First-principles data

Formula, Space group, Theory, Remark, Result, observed
MgGeNP, P3m1, DFT (PBEsol), -, density ρ 3.522 g/cm³; average nearest-neighbor distance 2.018 angstrom; cell parameter a 3.557 angstrom; lattice parameter c 6.105 angstrom; avg. NN distance at the P site (3 neighbors) 2.334 angstrom, -
NbWO5, I4mm, DFT (PBEsol), -, density ρ 4.621 g/cm³; average nearest-neighbor distance 1.873 angstrom; cell parameter a 5.237 angstrom; lattice parameter c 9.350 angstrom; avg. NN distance at the Nb site (5 neighbors) 1.929 angstrom, -
Co, Fd-3m, DFT (PBEsol), -, density ρ 8.947 g/cm³; average nearest-neighbor distance 2.394 angstrom; cell parameter a 6.403 angstrom; minimum pair distance r_min around Co sites 2.264 angstrom, "Co (ε, hexagonal, P63/mmc): density 8.85 g/cm³"
Hf4S5Se2Te, Cm, DFT (PBEsol), -, density ρ 6.757 g/cm³; average nearest-neighbor distance 2.574 angstrom; cell parameter a 12.70 angstrom; b lattice parameter 7.381 angstrom; lattice parameter c 7.348 angstrom; lattice parameter β (conventional cell) 124.2 °, -
Ga4TeSe2S, Cm, DFT (PBE), -, density ρ 4.872 g/cm³; average nearest-neighbor distance 2.552 angstrom; cell parameter a 11.07 angstrom; b lattice parameter 6.368 angstrom; lattice parameter c 7.865 angstrom; lattice parameter β (conventional cell) 132.8 °, -
FePt, Pm-3m, DFT-LDA, not the ground state, density ρ 15.73 g/cm³; average nearest-neighbor distance 2.582 angstrom; cell parameter a 2.981 angstrom; avg. NN distance at the Pt site (8 neighbors) 2.582 angstrom, FePt (P4/mmm): density 15.5 g/cm³ (equiatomic permanent-magnet alloy)
GaAuO2, P4/mmm, r2SCAN+D3(BJ), -, density ρ 9.514 g/cm³; average nearest-neighbor distance 2.063 angstrom; cell parameter a 3.740 angstrom; lattice parameter c 3.726 angstrom; avg. NN distance at the Ga site (4 neighbors) 1.870 angstrom, -
CdK4P2, R-3m, DFT (PBE), -, density ρ 2.127 g/cm³; average nearest-neighbor distance 2.937 angstrom; cell parameter a 5.723 angstrom; avg. NN distance at the Cd site (2 neighbors) 2.422 angstrom, "a = 5.681 Å (single crystal, single-crystal X-ray diffraction)"
GeTiO4, Cmmm, DFT (PBEsol), -, density ρ 5.143 g/cm³; average nearest-neighbor distance 1.912 angstrom; cell parameter a 6.404 angstrom; b lattice parameter 6.429 angstrom; lattice parameter c 2.894 angstrom; avg. NN distance at the Ti site (6 neighbors) 1.948 angstrom, -
Be3CdO4, Amm2, DFT (PBE), -, density ρ 4.371 g/cm³; average nearest-neighbor distance 1.674 angstrom; cell parameter a 2.819 angstrom; b lattice parameter 7.001 angstrom; lattice parameter c 7.832 angstrom; avg. NN distance at the Cd site (4 neighbors) 2.128 angstrom, -
Au2ClBr, P3m1, DFT (PBE), -, density ρ 7.550 g/cm³; lattice parameter c 23.76 angstrom; avg. NN distance at the Au site (4 neighbors) 2.697 angstrom, -
IrFe2CrTi4, R3m, DFT (PBE), -, density ρ 8.307 g/cm³; average nearest-neighbor distance 2.545 angstrom; cell parameter a 4.265 angstrom; lattice parameter c 20.83 angstrom; avg. NN distance at the Ir site (14 neighbors) 2.803 angstrom, -
Pd4SiGe3, Pm, DFT (PBEsol), -, density ρ 8.985 g/cm³; average nearest-neighbor distance 2.469 angstrom; cell parameter a 5.674 angstrom; b lattice parameter 3.540 angstrom; lattice parameter c 6.180 angstrom; lattice parameter β (conventional cell) 90.03 °, -
PbSnSeTe, R3m, rVV10, -, density ρ 6.893 g/cm³; average nearest-neighbor distance 3.129 angstrom; cell parameter a 4.493 angstrom; avg. NN distance at the Pb site (6 neighbors) 3.208 angstrom, -
TiSnPb2O6, Fm-3m, DFT (PBEsol), -, density ρ 8.799 g/cm³; average nearest-neighbor distance 2.133 angstrom; cell parameter a 7.995 angstrom; minimum pair distance r_min around Pb sites 2.827 angstrom, -
YAlN2, R-3m, DFT (PBE), -, density ρ 5.162 g/cm³; average nearest-neighbor distance 2.219 angstrom; cell parameter a 3.222 angstrom; lattice parameter c 15.45 angstrom; avg. NN distance at the Y site (6 neighbors) 2.360 angstrom, -
Al7Rh3Co4, P3m1, DFT (PBE), -, density ρ 6.413 g/cm³; average nearest-neighbor distance 2.480 angstrom; cell parameter a 2.773 angstrom; lattice parameter c 28.52 angstrom; avg. NN distance at the Rh site (12 neighbors) 2.703 angstrom, -
PdZrGeSi, Pm, DFT (PBEsol), -, density ρ 7.431 g/cm³; average nearest-neighbor distance 2.574 angstrom; cell parameter a 6.239 angstrom; b lattice parameter 3.033 angstrom; lattice parameter c 7.046 angstrom; lattice parameter β (conventional cell) 90.07 °, -
TlRbO2, R-3m, DFT (PBEsol), -, density ρ 8.051 g/cm³; average nearest-neighbor distance 2.454 angstrom; cell parameter a 3.480 angstrom; lattice parameter c 18.98 angstrom; avg. NN distance at the Rb site (6 neighbors) 2.824 angstrom, "a = 3.458, c = 19.14 Å (CsCl2I type)"
MnNi, P-6m2, DFT (PBEsol), not the ground state; doubtful, density ρ 9.184 g/cm³; average nearest-neighbor distance 2.434 angstrom; cell parameter a 2.434 angstrom; lattice parameter c 4.004 angstrom; avg. NN distance at the Mn site (12 neighbors) 2.440 angstrom, -
PNbSb2O10, Pm, DFT (PBEsol), -, density ρ 4.490 g/cm³; average nearest-neighbor distance 1.806 angstrom; cell parameter a 6.581 angstrom; b lattice parameter 3.399 angstrom; lattice parameter c 8.945 angstrom; lattice parameter β (conventional cell) 102.8 °, -
Co21Ta2B6, Fm-3m, DFT (PBE), -, density ρ 9.525 g/cm³; average nearest-neighbor distance 2.123 angstrom; cell parameter a 10.51 angstrom; avg. NN distance at the Ta site (4 neighbors) 2.434 angstrom, -
zinc-blende tantalum carbide, -, DFT (PBEsol), -, density ρ 11.63 g/cm³; average nearest-neighbor distance 2.076 angstrom; cell parameter a 4.795 angstrom; minimum pair distance r_min around Ta sites 2.076 angstrom, "TaC (fcc, Fm-3m): density 14.5 g/cm³"
Zn2PBr, P-6m2, DFT (r2SCAN), -, density ρ 4.574 g/cm³; average nearest-neighbor distance 2.495 angstrom; cell parameter a 4.321 angstrom; lattice parameter c 5.425 angstrom; avg. NN distance at the Zn site (5 neighbors) 2.582 angstrom, -
Pt2SSe3, C2/m, PBE+D3(BJ), -, density ρ 9.456 g/cm³; average nearest-neighbor distance 2.468 angstrom; cell parameter a 9.673 angstrom; b lattice parameter 7.433 angstrom; lattice parameter c 8.038 angstrom; lattice parameter β (conventional cell) 126.8 °, -
LiInO, Pma2, rev-vdW-DF2, -, density ρ 4.815 g/cm³; average nearest-neighbor distance 1.972 angstrom; cell parameter a 6.252 angstrom; b lattice parameter 3.125 angstrom; lattice parameter c 9.725 angstrom; avg. NN distance at the Li site (2 neighbors) 1.921 angstrom, -
InB3N2As2, Imm2, r2SCAN+D3(BJ), -, density ρ 4.288 g/cm³; average nearest-neighbor distance 1.775 angstrom; cell parameter a 3.159 angstrom; b lattice parameter 14.44 angstrom; lattice parameter c 5.521 angstrom; avg. NN distance at the In site (3 neighbors) 2.071 angstrom, -
MoWO4, P-6m2, rev-vdW-DF2, -, density ρ 8.253 g/cm³; average nearest-neighbor distance 2.044 angstrom; cell parameter a 2.825 angstrom; lattice parameter c 10.01 angstrom; avg. NN distance at the O site (3 neighbors) 2.044 angstrom, -
spinel manganese ferrite, -, DFT (r2SCAN), -, density ρ 5.069 g/cm³; average nearest-neighbor distance 1.985 angstrom; cell parameter a 8.455 angstrom; avg. NN distance at the Fe site (6 neighbors) 2.040 angstrom, "density 5 g/cm³ (spinel, X-ray density), a = 8.515 Å (spinel, 298 K)"
Zn3CaS4, P3m1, DFT (PBEsol), -, density ρ 3.513 g/cm³; average nearest-neighbor distance 2.357 angstrom; cell parameter a 3.886 angstrom; lattice parameter c 13.17 angstrom; avg. NN distance at the Ca site (4 neighbors) 2.619 angstrom, -
ZrHf3Se8, P-42m, DFT (PBEsol), -, density ρ 7.579 g/cm³; average nearest-neighbor distance 2.639 angstrom; cell parameter a 6.468 angstrom; lattice parameter c 6.591 angstrom; mean first-shell distance at the Se site 3.037 angstrom, -
NbTaS3Se, P3m1, PBE+D3(BJ), -, density ρ 6.394 g/cm³; average nearest-neighbor distance 2.487 angstrom; cell parameter a 3.333 angstrom; lattice parameter c 12.12 angstrom; avg. NN distance at the Nb site (6 neighbors) 2.473 angstrom, -